Computed values

Crystal	Space group	Case	Method	Remark	Result	observed
orthorhombic NbMo	Cmmm	-3% biaxial strain parallel to (001)	GGA-PBEsol	doubtful: differences from other cells or methods may come from unequal k-meshes, smearings or other settings	lowest optical phonon at the zone centre (negative if imaginary) 175.7 cm⁻¹	-
rhombohedral TaZrSi2	R-3m	-2% biaxial strain parallel to (0001)	GGA-PBEsol	-	lowest optical phonon at the zone centre (negative if imaginary) 139.1 cm⁻¹	-
BAs	P-6m2	-	HSE03	-	calculated smallest direct gap 0.972 eV	BAs (F-43m): smallest direct gap = 4.12 eV (298 K, ellipsometry)
NaLiCu2Se2	P4mm	-	WC	-	formation energy -0.63 eV/atom	-
orthorhombic Al3InP4	Amm2	uniaxial [100] strain of +2.25%, laterally clamped	PET-OMat-S (machine-learned potential)	-	energy relative to the unstrained cell 4.671 meV/atom; uniaxial stress, positive in tension 2.946 GPa	-
cubic LiCuBi	F-43m	-	GGA-PBEsol	-	volume 20.5 Å³/atom	-
In4PAs3	Cmm2	+3.6% biaxial strain in the (100) plane	PET-OMAD-S+D3(BJ) (machine-learned potential)	-	volume 27.9 Å³/atom	-
Ca3WO6	R-3	-	WC	doubtful: it includes the strain energy of another functional's geometry	formation energy -2.90 eV/atom	Ca3WO6 (P21/c): formation enthalpy = -2930 kJ/mol (298 K, thermochemical tables)
rhombohedral CuBiAsCl	R3m	pressurized to 1 GPa	PET-OMAD-S+D3(BJ) (machine-learned potential)	-	volume 24.4 Å³/atom	-
monoclinic Rh2NiCu	Cm	uniaxial [100] strain of +1.5%, laterally clamped	optB88-vdW	-	density of states within about 0.2 eV of the Fermi level 1.453 states/eV per atom; mean Fermi velocity 2.117 10⁵ m/s	-
monoclinic Mo3Fe3AlGe	Pm	+2.4% biaxial strain parallel to (010)	GGA-PBE	-	lattice constant a 5.493 Å; lattice constant b 4.336 Å; lattice constant c 5.547 Å; density 8.007 g/cm³; mean distance to the nearest neighbour 2.609 Å; shortest distance from Fe to its first shell of neighbours 2.551 Å	-
NiAs-type SnCu	P63/mmc	+0.5% uniaxial strain along [0001]	PET-MAD-S 1.6 (machine-learned potential)	without LO-TO splitting	highest zone-center phonon 219 cm-1	-